revTPSS, Reuss's bound, as under hydrostatic pressure run on tetragonal CsPb₂Br₅ [I4/mcm] finished: B_0 = 11 GPa [experiment: bulk modulus 11.5 GPa (tetragonal layered, high-pressure diffraction)]
PBEsol, Reuss's bound at 300 K, on the crystal relaxed again in that run on beta-Ga₂O₃ [C2/m] finished: B_0 = 163 GPa [experiment: bulk modulus 182.6 GPa (single crystal, resonant ultrasound spectroscopy)]
vdW-DF-cx run on hcp Re finished: B_0 = 390 GPa [experiment: bulk modulus 372 GPa (298 K, isothermal)]
PBE0 run on diamond-cubic Ge [Fd-3m] finished: B_0 = 74 GPa [experiment: bulk modulus 77 GPa (diamond cubic)]
DFT-HSE06 run on MnAl₂O₄ spinel finished: B_0 = 201 GPa [experiment: bulk modulus 200 GPa (single crystal, Brillouin scattering)]
PET-OMat, Reuss's bound at 300 K, on a structure that the potential relaxed and DFT didn't run on α-BiB₃O₆ finished: B_0 = 39 GPa [experiment: bulk modulus 38 GPa (high-pressure powder XRD)]
PET-MAD, Reuss's bound at 300 K, on a structure that the potential relaxed and DFT didn't run on NaCl-type LaS finished: B_0 = 85 GPa [experiment: bulk modulus 89 GPa]
PET-MAD, Reuss's bound at 300 K, on a structure that the potential relaxed and DFT didn't run on ScAlO3 perovskite [Pnma] finished: B_0 = 204 GPa [experiment: bulk modulus 218 GPa (isothermal equation of state from diffraction to 5.2 GPa)]
DFT-PBEsol run on B2 YMg [Pm-3m] finished: B_0 = 42 GPa [experiment: bulk modulus 42 GPa (Voigt average from measured stiffnesses)]
MS2, Reuss's bound, as under hydrostatic pressure run on rhombohedral Bi2Te3 [R-3m] finished: B_0 = 10 GPa [experiment: bulk modulus 28.1 GPa (powder, equation-of-state fit below 3.2 GPa)]
B3LYP run on half-Heusler ZrNiSn finished: B_0 = 122 GPa
r²SCAN+U, Reuss's bound at 300 K run on hausmannite (Mn₃O₄) finished: B_0 = 133 GPa [experiment: bulk modulus 137 GPa (hausmannite, powder, isothermal, K' assumed 4, diamond anvil cell XRD)]